We ran PBE on TiSnS4 (I-4m2, No. 119) and found that its density is 3.331 g/cm³, its mean distance to the nearest neighbour is 2.447 Å, its lattice constant a is 4.928 Å, its lattice constant c is 12.10 Å and its mean distance from the S site to its 3 nearest neighbours is 2.505 Å.

We ran PBEsol on Li4NH (I41/a, No. 88) (biaxial ε_∥ = -2%, (100) plane) and found that its lattice constant c is 9.616 Å, its density is 1.274 g/cm³, its mean distance to the nearest neighbour is 1.938 Å, its shortest distance from Li to its first shell of neighbours is 1.906 Å and its longest distance from Li to its first shell of neighbours is 2.181 Å. Experiment gives unstrained Li4NH (I41/a) a = 4.877, c = 9.877 Å (293 K, diffraction).

When LaYLu2O6 (Pm, No. 6) (under uniaxial strain of -1% in the [100] direction) is calculated with PBE, the electron effective mass is 0.58 electron masses.

When cubic HfO2 is calculated with SevenNet-0 (machine-learned potential), the shear modulus (Hill average) is 105.7 GPa, the Young's modulus (Hill average) is 276.3 GPa, the energy relative to the Pca21 structure is 60.11 meV/atom, the Poisson's ratio (Hill average) is 0.307, the longitudinal speed of sound in a polycrystal is 5.958 km/s and the transverse speed of sound in a polycrystal is 3.143 km/s. In the lab, HfO2 (P21/c) shows a shear modulus of 109.2 GPa (powder, sonic resonance at room temperature). In the lab, HfO2 (phase not stated) shows a Young's modulus of 220 GPa and a Poisson's ratio of 0.25 (bulk value).

When RhCu3 (Cmme, No. 67) is calculated with PBEsol, the volume is 12.2 Å³ per atom.

When Zn7S4Se3 (R3m, No. 160) is calculated with optB88-vdW, the bulk modulus is 66 GPa.

When ordered Hf0.25Ti0.75N (Pm-3m, No. 221) is calculated with PBE, the density of states within about 0.2 eV of the Fermi level is 0.425 states/eV per atom.

When MgCo5F12 (Cmmm, No. 65) is calculated with PBE+U, the lattice constant a is 6.706 Å, the lattice constant b is 6.710 Å and the lattice constant c is 9.544 Å.

We ran HSE06 on CdGa2S4 (Fd-3m, No. 227) (using the CdIn2S4 cell parameters) and found that its theoretical smallest direct gap is 1.751 eV. When unstrained CdGa2S4 (thiogallate, I-4) is measured, the smallest direct gap is 3.25 eV (300 K, forbidden transition, optical).

When La2FeZrS6 (Fm-3m, No. 225) is calculated with PBEsol, the volume is 19.8 Å³ per atom.

When Gd2IrZn3 (P63/mmc, No. 194) is calculated with PBE+U, the magnetic moment is 2.48 μB per atom.

When ordered In0.5Ga0.5Bi (R3m, No. 160) (biaxial ε_∥ = +0.8%, (0001) plane) is calculated with PET-MAD-S 1.6 (machine-learned potential), the volume is 35.7 Å³ per atom.

When La2Ni9Al (Cmmm, No. 65) is calculated with PBE, the theoretical gap between filled and empty bands at the mesh's k-points, which can be wider than the band gap (0 if under 0.1 eV) is 0.00 eV.

We ran r²SCAN+rVV10 on Cu2InGaO4 (P-3m1) (remark: doubtful: it includes the strain energy of another functional's geometry) and found that its formation energy is -1.42 eV per atom.

When Cs2CoF4 (I4/mmm, No. 139) is calculated with PBE+U, the volume is 19.8 Å³ per atom.

We ran PBEsol on ordered ZnS0.5Te0.5 (R3m, No. 160) (biaxial ε_∥ = -1.6%, (0001) plane) (remark: doubtful: the gap is so narrow that the bands may be inverted) and found that its hole mass (harmonic mean over directions) is 0.178 m_e.